First-principles data

Task: estimate the r2SCAN+rVV10 result for BuSH adsorbed on hydroxylated monoclinic ZrO2(-111), with 4.5 bridging OH per nm² (coverage 0.75 per nm², intact) (remark: at best metastable, as a reacted form is lower in r2SCAN+rVV10; a bond of the surface opens).
Answer: surface distortion energy 0.41 eV, E_def(adsorbate) 0.12 eV, E_int between the deformed adsorbate and surface -1.64 eV and non-local van der Waals contribution to the adsorption energy -0.43 eV

Q: What does GGA-PBEsol give for silicon-doped Hf0.5Zr0.5O2 in the polar Pca2_1 phase, Si on 9.38% of cation sites (zero external stress, random alloy modelled by one Zr15Hf14Si3O64 SQS)?
A: The mean static relative permittivity at constant strain is 29.3, the εaa(0) at fixed strain, a being the long axis is 22.5, the εb at fixed strain (static) is 30.2 and the polar-axis (c) static dielectric constant, strain-clamped is 35.3.

Q: What does r2SCAN+rVV10 give for wurtzite-type AlN with magnesium substituted on 16.7% and hafnium on 16.7% of the cation sites ((0001) film, εxx = εyy = -3%, single SQS cell (Al32Mg8Hf8N48), single ferroelectric domain) (remark: this method missed its lab check)?
A: The effective piezoelectric coefficient d33,f of a clamped film along the film normal is 4.86 pm/V.

Task: estimate the transition-state theory on rev-vdW-DF2//r2SCAN+rVV10 result for HfCl4 adsorbed on a full inhibitor layer of ethanol (bound by EtOH → C2H5O* + H*; 5.1 per nm²) on bare C54-phase TiSi2(001) (surface cell area 1.57 nm², p = 10 Pa) (remark: not checked against measurements; the slab has a lower form; with estimated vibrations).
Answer: log10 of the equilibrium fractional coverage by the intact molecule at 250 °C, ignoring reactions -10.5

Q: What does r2SCAN with HSE06 band edges give for Au substituting for Si (Au_{Si}) in α-silicon nitride (Wyckoff position 6c, coordinated by 4 N at an average distance of 1.74 Å) (remark: spin-orbit coupling matters here, and is left out; less sure for a partly filled d or f shell; a charge may not be stable; the carriers may be the host's own; the host's gap may be too narrow)?
A: The trap level Et − Ev (2+/+) is 0.20 eV and the trap depth Ec − Et (2+/+) is 5.94 eV.

Q: What does r2SCAN + T-matrix and Boltzmann transport give for W substituting for C (W_{C}) in 3C-silicon carbide (defect charge +2, W in a relaxed off-site position, scattering by free carriers excluded, 1e20 defects per cm³) (remark: this method missed its lab check on dopants that give free carriers; may not be converged in the phonon mesh)?
A: The lattice thermal conductivity at 300 K with defect scattering from the mass difference only is 168 W/m·K.

Q: What does GGA-PBEsol give for wurtzite-type AlN with calcium substituted on 8.33% and titanium on 8.33% of the cation sites ((0001) film, in-plane biaxial strain +3%, a single quasi-random Al40Ca4Ti4N48 configuration) (remark: the same calculation in r2SCAN+rVV10 missed its lab check)?
A: The square of the thickness-mode electromechanical coupling factor kt is 23.8 %.

Task: estimate the transition-state theory on rev-vdW-DF2//r2SCAN+rVV10 result for the reaction O-H* + HfCp2Cl2 → O-Hf(C5H5)Cl2* + CpH (HfCp2Cl2 = dichlorobis(cyclopentadienyl)hafnium) on a-Al2O3 with an OH site density of 7.2 sites/nm² (surface cell area 1.11 nm², p = 10 Pa) (remark: this method missed its lab check on sticking probabilities; one patch of a glass that a learned potential made; the slab has a lower form; with estimated vibrations).
Answer: base-10 logarithm of the unimolecular rate constant from the adsorbed state in s⁻¹ at 250 °C 4.7

Task: estimate the r2SCAN+rVV10 result for the reaction O-Mo(NtBu)2(NMe2)* + H2O → O-Mo(NtBu)(NHtBu)(NMe2)(OH)* (addition across a double bond; following O-H* + Mo(NtBu)2(NMe2)2 → O-Mo(NtBu)2(NMe2)* + HNMe2; the grafted Mo is bonded to one O of the surface) on hydroxylated (101) surface of α-cristobalite SiO2, 4.9 OH nm⁻², all single silanols (slab model with a 1.63 nm² lateral cell).
Answer: new H-N bond length in the product 1.01 Å and new Mo-O bond length in the product 2.00 Å

Task: estimate the HSE result for the Mn interstitial (Mn_{i}) in silicon (lowest-energy structure taken separately for each charge).
Answer: trap level Et − Ev (2+/+) 0.39 eV, dε(+2/+1)/dP, referenced to the VBM -23 meV/GPa and pressure coefficient of the (+2/+1) transition level relative to the conduction band, as depth below the CBM 5 meV/GPa
Experiment gives Si (Fd-3m) a defect level above the valence band of 0.27 eV (for Mn, double donor, interstitial).

Task: estimate the rev-vdW-DF2 result for the reaction CH3C(O)O* → CH2C(O)O* + H* on Mo(110) (remark: not checked against measurements).
Answer: surface reaction energy ΔE, each adsorbate in its own cell -0.21 eV

Q: What does CCSD(T)//ωB97X-D3(BJ) give for the gas-phase ligand-exchange reaction Zn(C2H5)2 + AlI3 → Zn(C2H5)I + Al(C2H5)I2 (remark: not checked against measurements)?
A: The 298 K reaction enthalpy is -44.7 kJ/mol.

Task: estimate the HSE06 ΔSCF result for a Si atom (bonded to 1 H at 1.53 Å and 3 O at 1.60 to 1.61 Å; bonded to the added H; 1.2 Å into the amorphous SiO2 from the interface) at an O vacancy with added H (charge +1; 0.4 Å into the amorphous SiO2 from the interface) in a stack of amorphous SiO2 on amorphous InGaZnO4 (remark: atoms' shifts narrowly missed their lab check; one small model of the interface; the frozen core made Si's shifts 12% too large in test molecules).
Answer: XPS binding-energy shift of Si 2p from the same atom's defect-free value 0.41 eV

Q: What does LAK on r2SCAN geometries give for a Ga atom (bonded to 5 O; 3.89 Å from the defect) at an O vacancy holding one H (charge -1; as H on metal; the missing O was bonded to 2 In and 1 Ga; nearest metals In at 1.9 Å, In at 2.5 Å, Ga at 3.1 Å, Ga at 3.7 Å and Ga at 3.8 Å) in amorphous InGaZnO4 (remark: such values missed their lab check; a learned potential made the glass; it may ionize in a larger cell; metals trap two of the electrons, and in HSE06 such forms are almost never as stable as charge +1)?
A: The C_Q (e²qQ/h) of ⁷¹Ga is 17.9 MHz.

Task: estimate the r2SCAN+rVV10 result for Ir(111), with a quarter layer of O in fcc hollows (2×2), after adsorbing 7.9 Cl per nm² (periodic surface cell, 1.02 nm² in area) (remark: this method missed its lab check on level shifts).
Answer: electron work function 6.11 eV and change in work function from the unmodified surface 0.35 eV

Task: estimate the ωB97M-V//PBE0-D3(BJ) result for the gas-phase reaction SbH2(vinyl) → SbH2 + vinyl (remark: not checked against measurements).
Answer: BDE_298 268.4 kJ/mol, free energy change ΔG for the reaction at 298 K, 1 bar 220 kJ/mol, free energy change ΔG for the reaction at 500 K, 1 bar 186 kJ/mol and free energy change ΔG for the reaction at 700 K, 1 bar 154 kJ/mol

Task: estimate the ωB97M-V/SMD//B3LYP-D4 result for the first transition state in the aqueous cleavage of the Si-H bond of Si(GeH3)(OH)2-H (a cluster model of SiGe) by OH⁻ (3 further explicit waters, etchant at 1 mol/L, associative path; at this point: Si-O forms).
Answer: Si-H WBO (bond to leaving group) 0.82, IAO atomic charge at the Si centre 1.26 e, IAO charge on the leaving H -0.25 e and Wiberg bond order of the Si–O bond being formed 0.19

Task: estimate the transition-state theory on HSE06-D3(BJ)//r2SCAN+rVV10 result for the reaction O-H* + SiMe2(NMe2)2 → O-SiMe2(NMe2)* + HNMe2 (SiMe2(NMe2)2 = bis(dimethylamino)dimethylsilane) on amorphous TiO2 with 4.1 OH per nm² (1.46 nm² cell, gas at 10 Pa) (remark: not checked against measurements; one patch of a glass that a learned potential made).
Answer: EA (Arrhenius) for volatile product desorption at 250 °C 0.61 eV and log10 of the first-order rate constant for desorption of the gaseous product in s⁻¹ at 250 °C 10.0

Task: estimate the HSE06 on r2SCAN+rVV10 geometries result for N impurity replacing O at the 180° DW on (010) in the polar o-phase (Pca2_1) of Hf0.5Zr0.5O2 (for a defect in the -1 charge state on the 3-fold oxygen site at (0.25, 0.75, 0.25) of the nonpolar parent cell, one per 53 Å² of wall, cation layers alternating along c, tetragonal distortion inverted, polar layers in registry, Pbca-like wall advancing as O moves through the cation plane) (remark: not checked against measurements; uncorrected for its images' field, which can attract the wall).
Answer: Eb (wall step through the defect, easier direction) 0.854 eV, barrier to the wall stepping through the defect in the less favourable direction 0.912 eV, Ea for domain-wall motion past the defect (overall, easy direction) 0.903 eV and maximum cumulative energy rise as the domain wall passes the defect, harder direction 0.942 eV

Task: estimate the r²SCAN result for alpha-gallium (b > c > a).
Answer: lattice constant a 4.471 Å, cell parameter along the b axis 7.592 Å and c-axis lattice parameter 4.524 Å
In the lab, Ga (Cmce) shows a = 4.511, b = 7.645, c = 4.517 Å (diffraction, on the paper's own axes).

Task: estimate the HISS + transition-state theory with r2SCAN prefactors result for interstitial H in amorphous In-Zn oxide (In:Zn = 5:1) (174-atom sample no. 4) (remark: a learned potential made the glass; the activation energy is too high, to judge by measurements).
Answer: log10 D (cm²/s) at 100 °C, q = +1 -21.8, log10 D (cm²/s) at 200 °C, q = +1 -17.3, log10 D (cm²/s) at 300 °C, q = +1 -14.4 and log10 D (cm²/s) at 400 °C, q = +1 -12.4

Q: What does scalar-relativistic r2SCAN give for the I–W pair (neutral atoms, isolated) (lowest-energy state found, ratio of the interatomic potential to the unscreened nuclear repulsion) (remark: not checked against measurements; lacks spin-orbit coupling, which matters here)?
A: The screening function of the repulsive pair potential at 2 Å is 6.94e-05, the screening function of the repulsive pair potential at 2.2 Å is -5.7e-05 and the screening function of the repulsive pair potential at 2.4 Å is -0.000119.

Task: estimate the transition-state theory with Eckart tunneling on r2SCAN-D4//ωB97X-D3(BJ) result for the gas-phase protolysis Ir(acac)3 + HCl → Ir(acac)2Cl + Hacac (Hacac: acetylacetone (enol), acac: acetylacetonate) (remark: the same calculation in ωB97M-V missed its lab check on rates).
Answer: log10 rate constant (cm3 molecule-1 s-1, 100 °C, high-P limit) -28.2, log10 rate constant (cm3 molecule-1 s-1, 200 °C, high-P limit) -24.9, log10 rate constant (cm3 molecule-1 s-1, 300 °C, high-P limit) -22.8 and log10 rate constant (cm3 molecule-1 s-1, 400 °C, high-P limit) -21.3

Q: What does RPBE give for Mg2Rh (I4/mmm)?
A: The lattice constant a is 3.233 Å and the c-axis lattice parameter is 10.288 Å.

Task: estimate the r2SCAN+rVV10 result for a shorted ferroelectric capacitor with P4mm BaTiO3(001) meeting the terminal Ni plane of NiAl(001) at both interfaces (monodomain ferroelectric of 17 cation planes with BaO terminations, CsCl-type NiAl epitaxially strained to it, atomically sharp interfaces, planes counted from the interface with negative bound polarization charge) (remark: not checked against measurements).
Answer: out-of-plane polar shift between the cation and anion sublattices at cation layer 13 0.11 Å, out-of-plane polar shift between the cation and anion sublattices at cation layer 14 0.13 Å, out-of-plane polar shift between the cation and anion sublattices at cation layer 15 0.12 Å, out-of-plane polar shift between the cation and anion sublattices at cation layer 16 0.13 Å and out-of-plane polar shift between the cation and anion sublattices at cation layer 17 0.11 Å

Q: What does scalar-relativistic MP2 give for the V–Ni pair (neutral atoms, isolated) (most stable electronic state found, E = 0 for the dissociated atoms) (remark: not checked against measurements; less sure, as one determinant describes the pair poorly; far from CCSD(T), as second order isn't enough)?
A: The two-body interaction energy at 1.6 Å separation is -1.419 eV and the two-body interaction energy at 1.8 Å separation is -2.460 eV.

Task: estimate the LAK result for oxygen vacancy in Ru(0001)/a-Al2O3/Ru(0001) stack (site in the amorphous Al2O3 film with 3 Al bonds, 3.6 Å from the electrode's outermost plane at interface 2, 10.5×10¹³ cm⁻²) (remark: one site in one model; not checked against measurements).
Answer: formation energy with EF at the electrode Fermi level, relative to O2 molecules 6.55 eV, energy change on transferring O from this site to an interstitial site within the gate metal (negative if favorable) 7.57 eV and energy to move O from this site to the nearer interface (negative if favorable) 3.42 eV

Task: estimate the rev-vdW-DF2 result for an adlayer of NH2 on Si-terminated TaSi2(10-12) (1.53 nm² cell) (remark: the surface itself rearranges).
Answer: electron work function at a surface coverage of 11.8 nm⁻² 2.23 eV, Δq_Bader per adsorbate (mean, negative for electron gain) at 11.8 nm⁻² -0.76 e, electron work function at a surface coverage of 15.7 nm⁻² 2.12 eV and Δq_Bader per adsorbate (mean, negative for electron gain) at 15.7 nm⁻² -0.78 e

Q: What does ωB97M-V//ωB97X-D3(BJ) give for the gas-phase dissociative electron attachment e⁻ + C2F5COF → C2F5 + FCO⁻ (much stretched) (parent molecule: pentafluoropropionyl fluoride) (remark: not checked against measurements)?
A: The thermochemical threshold at 0 K is 1.35 eV.

Task: estimate the r2SCAN+rVV10 result for cubic zinc-blende AlN with 12.5% of the cations substituted by Zn and 12.5% by Hf (zero external stress, random alloy modelled by one Al36Zn6Hf6N48 SQS) (remark: not checked against measurements).
Answer: a 4.462 Å

Task: estimate the rev-vdW-DF2//r2SCAN+rVV10 result for the reaction YCl2* + F* + SiCl4(g) → YCl3* + SiFCl3(g) at a top Y atom (originally bonded to 8 F) on (010) YF3 (periodic surface cell, 1.66 nm² in area) (remark: not checked against measurements).
Answer: energy of reaction for ligand uptake -0.29 eV

Task: estimate the LAK on r2SCAN geometries result for the 60 Ga atoms in amorphous oxide of Ga and Zn in the atomic ratio 5:1 (pristine, quenched model 2) (remark: such values missed their lab check; a learned potential made the glass).
Answer: mean abs(C_Q) of Ga-71 over all sites 16.9 MHz, average absolute nuclear quadrupole coupling constant (C_Q) of ⁷¹Ga for the 39 sites with 4-fold oxygen coordination 17.7 MHz and average absolute nuclear quadrupole coupling constant (C_Q) of ⁷¹Ga for the 21 sites with 5-fold oxygen coordination 15.4 MHz